{"formula": "CoCr3", "sg": "Pm-3n", "xc": "DFT-PBEsol", "V/N [Å³/atom]": 11}
{"formula": "ordered Mo0.5W0.5B2", "sg": "R-3m", "case": "2 + 2 superlattice", "xc": "DFT-r2SCAN", "ΔE_f [eV per atom]": -0.4}
{"formula": "Pd2Pt2W", "sg": "C2/m", "xc": "WC", "remark": "doubtful: it includes the strain energy of another functional's geometry", "ΔE_f [eV per atom]": -0.2}
{"formula": "ordered W0.5Mo0.5PBr", "sg": "P3m1", "xc": "PBEsol0", "calculated bandgap [eV]": 1.1}
{"formula": "AlB2-type zirconium diboride", "xc": "TM", "calculated bandgap [eV]": 0.0}
{"formula": "hcp gold", "sg": "P6_3/mmc", "measured": "Au (Fm-3m): shear modulus = 27 GPa (approximate value), Young's modulus = 77 GPa (293 K)", "xc": "EAM (force field)", "G_VRH [GPa]": 28.44, "Young's modulus (Voigt–Reuss–Hill average) [GPa]": 80.70, "elastic constant C11 [GPa]": 211.8, "elastic constant C12 [GPa]": 155.7, "elastic constant C13 [GPa]": 132.5, "elastic constant C33 [GPa]": 228.4}
{"formula": "Te2As2S", "case": "sheet, two layers, parallel, Te over S", "xc": "r²SCAN+rVV10", "ionization energy [eV]": 4.9}
{"formula": "AsNSc2", "sg": "R-3m", "xc": "DFT-HSE06", "calculated bandgap [eV]": 0.0}
{"formula": "MnNiZr8", "sg": "C2/m", "case": "1 + 1 superlattice", "xc": "DFT-r2SCAN", "ΔE_f [eV per atom]": 0.0}
{"formula": "MoWO6", "sg": "P3", "case": "1 + 1 superlattice", "xc": "DFT-r2SCAN", "electron band mass [m_e]": 1.14}
{"formula": "Ag2AlO4Sc", "sg": "P2/c", "case": "2 + 2 superlattice", "xc": "HISS", "electron band mass [m_e]": 0.61}
{"formula": "AlPd3", "sg": "Pm-3m", "xc": "DFT-PBEsol", "density of states within about 0.4 eV of the Fermi energy [states/eV per atom]": 0.721}
{"formula": "Cr3Ge", "sg": "Pm-3n", "xc": "DFT (LDA)", "density of states within about 0.4 eV of the Fermi energy [states/eV per atom]": 0.763}
{"formula": "LaFI2", "case": "sheet, two layers, parallel, I over I", "xc": "DFT (LDA)", "E_vac − E_CBM [eV]": 3.9}
{"formula": "ordered In0.25Ga0.25Al0.5Sb", "sg": "P222", "xc": "DFT-r2SCAN", "ΔE_f [eV per atom]": 0.1}
{"formula": "hcp In", "sg": "P63/mmc", "measured": "In (I4/mmm): band gap = 0 eV (a metal, no gap)", "xc": "GW (G0W0@PBEsol)", "calculated bandgap [eV]": 0.0}
{"formula": "ZrNbCN", "sg": "Pmma", "xc": "DFT-HSE06", "V/N [Å³/atom]": 11}
{"formula": "Co2CuMo4Ni", "sg": "Pmm2", "case": "1 + 1 superlattice", "xc": "DFT-r2SCAN", "mean nearest-neighbour (NN) distance of copper for a coordination number of 12 [Å]": 2.636}
{"formula": "copper germanium selenide", "sg": "Cc", "measured": "formation enthalpy = -170 kJ/mol (at 298 K, by electromotive force measurements)", "xc": "DFT (LDA)", "remark": "doubtful: it includes the strain energy of another functional's geometry", "ΔE_f [eV per atom]": -0.1}
{"formula": "Au2Sn2Sr", "sg": "P4/nmm", "xc": "DFT-r2SCAN", "V/N [Å³/atom]": 25}
{"formula": "AgMgSr2", "sg": "P2_1/m", "xc": "PET-MAD-S 1.6 (machine-learned potential)", "V/N [Å³/atom]": 35}
{"formula": "Hf2Sn", "sg": "I4/mcm", "xc": "DFT-PBEsol", "V/N [Å³/atom]": 22}
{"formula": "CoFeNi2Pt2", "sg": "P-6m2", "case": "2 + 2 superlattice", "xc": "DFT-r2SCAN", "magnetic moment per atom [μB/atom]": 1.3}
{"formula": "Ir4W", "sg": "I4/m", "xc": "vdW-DF-C09", "remark": "doubtful: it includes the strain energy of another functional's geometry", "ΔE_f [eV per atom]": -0.2}